Calculated properties

aluminum nitride (No. 216) | PET-MAD-S 1.6 (machine-learned potential) | κl,avg (300 K) 282.1 W/m·K | direction-averaged lattice contribution to the thermal conductivity at 300 K with every element isotopically pure 282.6 W/m·K; vs observed: AlN (wurtzite, P63mc): thermal conductivity = 2.85 W/(cm K) (300 K, highest measured value)
ordered Ge₀.₇₅Si₀.₂₅ (No. 115), under an applied pressure of 2 GPa | PET-OMat-S (machine-learned potential) | κl,avg (300 K) 50.47 W/m·K | lattice thermal conductivity κ⊥ (normal to c) at 300 K 52.19 W/m·K | lattice contribution to the c-axis thermal conductivity at 300 K 47.04 W/m·K | direction-averaged lattice contribution to the thermal conductivity at 300 K with every element isotopically pure 57.00 W/m·K
Be₂Zn₃S₅ (No. 160) | DFT-PBEsol (remark: doubtful) | κl,avg (300 K) 22.05 W/m·K | lattice contribution to the c-axis thermal conductivity at 300 K 15.45 W/m·K
CuAlTe2 (I-42d) | PET-OMat-S (machine-learned potential) | κl,avg (300 K) 6.773 W/m·K | lattice thermal conductivity κ⊥ (normal to c) at 300 K 6.809 W/m·K | lattice contribution to the c-axis thermal conductivity at 300 K 6.702 W/m·K | direction-averaged lattice contribution to the thermal conductivity at 300 K with every element isotopically pure 6.887 W/m·K; vs observed: thermal conductivity = 5.6 W/(m K) (300 K, less the electrons' part), thermal conductivity = 0.032 W/(cm K) (chalcopyrite), thermal conductivity = 0.0325 W/(cm K) (chalcopyrite)
ordered In₀.₂₅Al₀.₇₅Sb (No. 156) | PET-OMat-S (machine-learned potential) | κl,avg (300 K) 12.90 W/m·K | lattice thermal conductivity κ⊥ (normal to c) at 300 K 14.83 W/m·K | lattice contribution to the c-axis thermal conductivity at 300 K 9.039 W/m·K | direction-averaged lattice contribution to the thermal conductivity at 300 K with every element isotopically pure 13.06 W/m·K
GaAl2N3 (I-4m2), +2.4% uniaxial strain along [100] | PET-OMat-S (machine-learned potential) | κl,avg (300 K) 99.86 W/m·K | lattice thermal conductivity κ⊥ (normal to c) at 300 K 116.6 W/m·K | direction-averaged lattice contribution to the thermal conductivity at 300 K with every element isotopically pure 103.9 W/m·K
zinc-blende strontium oxide | DFT-r2SCAN | κl,avg (300 K) 23.98 W/m·K | direction-averaged lattice contribution to the thermal conductivity at 300 K with every element isotopically pure 24.15 W/m·K; vs observed: SrO (cubic, Fm-3m): thermal conductivity = 5 W/(m K) (293 K)
AlB₂PAs₂ (No. 44), under an applied pressure of 10 GPa | PET-MAD-S 1.6 (machine-learned potential) | κl,avg (300 K) 124.7 W/m·K | direction-averaged lattice contribution to the thermal conductivity at 300 K with every element isotopically pure 125.7 W/m·K
Mg₆ZnO₇ (No. 166) | DFT-r2SCAN | κl,avg (300 K) 17.59 W/m·K | lattice thermal conductivity κ⊥ (normal to c) at 300 K 20.99 W/m·K | lattice contribution to the c-axis thermal conductivity at 300 K 10.78 W/m·K | direction-averaged lattice contribution to the thermal conductivity at 300 K with every element isotopically pure 18.70 W/m·K
RbBiO₂ (No. 15) | PET-OMAD-S (machine-learned potential) | κl,avg (300 K) 1.478 W/m·K | direction-averaged lattice contribution to the thermal conductivity at 300 K with every element isotopically pure 1.480 W/m·K
thorium dioxide (No. 225), under an applied pressure of 9 GPa | PET-MAD-S 1.6 (machine-learned potential) | κl,avg (300 K) 18.94 W/m·K | direction-averaged lattice contribution to the thermal conductivity at 300 K with every element isotopically pure 18.95 W/m·K; vs observed: ThO2 (Fm-3m) at ambient pressure: thermal conductivity = 10 W/(m K)
Ga₄NP₂As (No. 115) | PET-OMat-S (machine-learned potential) | κl,avg (300 K) 15.98 W/m·K | lattice thermal conductivity κ⊥ (normal to c) at 300 K 17.23 W/m·K | lattice contribution to the c-axis thermal conductivity at 300 K 13.49 W/m·K | direction-averaged lattice contribution to the thermal conductivity at 300 K with every element isotopically pure 16.24 W/m·K
molybdenum dinitride (No. 194), under an applied pressure of 5 GPa | PET-OMat-S+D3(BJ) (machine-learned potential) | κl,avg (300 K) 172.7 W/m·K | lattice thermal conductivity κ⊥ (normal to c) at 300 K 177.3 W/m·K | lattice contribution to the c-axis thermal conductivity at 300 K 163.4 W/m·K | direction-averaged lattice contribution to the thermal conductivity at 300 K with every element isotopically pure 271.0 W/m·K
ordered Ge₀.₂₅Si₀.₇₅ (No. 160) | PET-OMAD-S (machine-learned potential) | κl,avg (300 K) 62.17 W/m·K | lattice thermal conductivity κ⊥ (normal to c) at 300 K 66.09 W/m·K | lattice contribution to the c-axis thermal conductivity at 300 K 54.31 W/m·K | direction-averaged lattice contribution to the thermal conductivity at 300 K with every element isotopically pure 69.49 W/m·K; vs observed: Ge0.25Si0.75 (alloy, amorphous): thermal conductivity = 0.76 W/(m K) (film, differential 3-omega), thermal conductivity = 0.76 W/(m K) (298 K, cross-plane, sputtered film), thermal conductivity = 0.76 W/(m K) (298 K, sputtered film, out-of-plane)
strontium orthogermanate (No. 139), under biaxial strain of +1.5% in the (001) plane | PET-MAD-S 1.6 (machine-learned potential) | κl,avg (300 K) 7.476 W/m·K | lattice thermal conductivity κ⊥ (normal to c) at 300 K 7.769 W/m·K | lattice contribution to the c-axis thermal conductivity at 300 K 6.890 W/m·K | direction-averaged lattice contribution to the thermal conductivity at 300 K with every element isotopically pure 7.514 W/m·K
ordered MgS₀.₂Se₀.₈ (No. 71), under an applied pressure of 4 GPa | PET-OMAD-S (machine-learned potential) | κl,avg (300 K) 8.883 W/m·K | direction-averaged lattice contribution to the thermal conductivity at 300 K with every element isotopically pure 9.113 W/m·K